DFT results

Q: What does DFT-PBEsol give for Hf$_3$P (space group I-4)?
A: The energy of formation is -0.84 eV per atom.

Task: estimate the r2SCAN+rVV10 result for an ultrathin sheet of SnSi$_4$C$_3$Ge$_2$ (space group Imm2) (1-layer).
Answer: energy of formation 0.26 eV per atom

Task: estimate the DFT (LDA) result for SnGeN$_2$ (space group Ima2) (remark: doubtful: it includes the strain energy of another functional's geometry).
Answer: energy of formation -0.16 eV per atom

Task: estimate the DFT-r2SCAN result for Cu$_2$GeS$_3$ (copper germanium sulfide) (space group Fdd2).
Answer: energy of formation -0.42 eV per atom
In the lab, Cu2GeS3 (Cc) shows a formation enthalpy of -214 kJ/mol (by electromotive force measurements).